We ran r2SCAN+U on NiInW2O8 (space group P1) and found that its volume is 11.4 Å³/atom.
When Li₂CuSn₂ (space group I4₁/amd) is calculated with r2SCAN+rVV10, the net moment is 0.00 μB/atom.
When Ca₃MgSe₄ (021) (space group Cmmm) is calculated with r²SCAN, the surface energy is 0.41 J/m2.
We ran r²SCAN on Cd₃Te₂S (11-20) (space group P3m1) and found that its surface energy is 0.24 J/m2.
When TlGaSe₂ (space group I4/mcm) is calculated with HSE06, the calculated least direct gap is 1.03 eV.
When MgZnO2 (space group P3m1) is calculated with r2SCAN with the gap of HSE06, with independent particles, the film's extinction coefficient k at 633 nm is 0.00 and the film's refractive index n at 633 nm is 1.80.
We ran DD-RSH-CAM with spin-orbit coupling on Sr₄SiP₄ (space group P-43n) and found that its calculated excess of the least direct gap over the band gap by DD-RSH-CAM is 0.00 eV.
We ran r²SCAN on Na9ScMo6O24 (space group R-3) and found that its volume is 15.4 Å³/atom. In experiments on Na9ScMo6O24 (R-3), the volume is 15.60 Å³/atom (295 K, diffraction).